Au2AgPdIn2 [P-4m2] / HSE06 / mean atomic volume: 21.5 Å3/atom
monoclinic SnCd$_{3}$STe$_{3}$ [Pm] / N12 / mean atomic volume: 27.4 Å3/atom
trigonal Cu$_{2}$TiAs$_{2}$ [P-3m1] / HSE12s / mean atomic volume: 16.1 Å3/atom
triclinic selenium oxydifluoride (SeOF$_{2}$) [P1], under 2 GPa / LDA / mean atomic volume: 12.8 Å3/atom [observed: SeOF2 (Pca21) at ambient pressure: volume 16.44 Å³/atom (diffraction)]
rhombohedral Tl$_{3}$VSe$_{3}$S [R3m] / r²SCAN / mean atomic volume: 29.3 Å3/atom
MgHg2ZnTe4 [Pmm2] / r²SCAN / mean atomic volume: 33.2 Å3/atom
orthorhombic CsLi$_{2}$P [Pmmn] / PET-OMat-S (machine-learned potential) / mean atomic volume: 25.4 Å3/atom
tetragonal CaZn$_{2}$GeSi [I-4m2] / SevenNet-0 (machine-learned potential) / mean atomic volume: 19.2 Å3/atom
ZrMo2SiC4 [P3m1] / SevenNet-l3i5 (machine-learned potential) (remark: doubtful: it relaxed to a cell whose proportions differ from the given one's by over 8%) / mean atomic volume: 13.1 Å3/atom
monoclinic LaHS$_{2}$ [P2$_{1}$/m], uniaxially strained by -2% along [100] / HISS / mean atomic volume: 22.2 Å3/atom
Cs2ZnH4 [I4/mmm] / r²SCAN / mean atomic volume: 18.4 Å3/atom
eta-trimanganese dinitride, +3% isotropic strain within the (001) plane / r²SCAN+rVV10 / mean atomic volume: 11.0 Å3/atom
Mg4BeSe2Te3 [Imm2] / MACE-MPA-0 (machine-learned potential) / mean atomic volume: 28.9 Å3/atom
tetragonal TaSn [I4/mmm] / vdW-DF3-opt1 / mean atomic volume: 22.2 Å3/atom
orthorhombic Pb$_{2}$SnSe$_{3}$ [Pmmn] / PBEsol / mean atomic volume: 27.6 Å3/atom
trigonal Ga$_{3}$AlAsSb$_{3}$ [P3m1] / HSE06 / mean atomic volume: 27.5 Å3/atom
cubic Sr$_{2}$AuAs [Fm-3m] / r²SCAN / mean atomic volume: 27.6 Å3/atom
tetragonal BaIn$_{2}$Sb [P4mm] / r²SCAN+D3(BJ) / mean atomic volume: 33.2 Å3/atom
rhombohedral Ga$_{3}$AlP$_{2}$Sb$_{2}$ [R3m] / LDA / mean atomic volume: 23.8 Å3/atom
orthorhombic Bi$_{4}$Se$_{3}$O$_{4}$ [Amm2], -3.6% isotropic strain within the (010) plane / SevenNet-0 (machine-learned potential) / mean atomic volume: 19.5 Å3/atom
cubic AuZnIn [F-43m] / r²SCAN / mean atomic volume: 20.8 Å3/atom
trigonal K$_{4}$Se$_{3}$S [P3m1] / PBE0 / mean atomic volume: 33.8 Å3/atom
monoclinic SrGeN$_{2}$O$_{8}$ [C2/m] / vdW-DF3-opt1 / mean atomic volume: 10.7 Å3/atom
hexagonal Sc$_{2}$CSe [P6$_{3}$/mmc] / PET-OMAD-S (machine-learned potential) / mean atomic volume: 15.9 Å3/atom